First-principles data

Task: estimate the r²SCAN result for K2VI5Br (I4mm) (remark: doubtful).
Answer: hole effective mass (harmonic mean over directions) 1.003 mₑ

Task: estimate the PBEsol result for GeSn3O8 (P2/m).
Answer: computed bandgap energy 0.87 eV

Q: What does rVV10 give for C28H20F4N6 (P21/m) (remark: doubtful)?
A: The unit-cell parameter a is 6.614 angstrom, the length of lattice vector c is 8.214 angstrom, the minimum first-shell coordination distance d_min of F is 1.361 angstrom and the longest F bond length in the first coordination shell is 1.361 angstrom.
Measurements on it find a = 6.585, b = 22.91, c = 8.31 Å (single crystal, 100 K, synchrotron single-crystal X-ray diffraction, on the paper's own axes).

Q: What does rVV10 give for C2H5O3Re (P21/c) (external pressure of 1.5 GPa)?
A: The mean atomic volume is 9.9 A^3/atom.
Experiment gives C2H5O3Re (P21/c) at ambient pressure a volume of 11.16 Å³/atom (150 K, diffraction).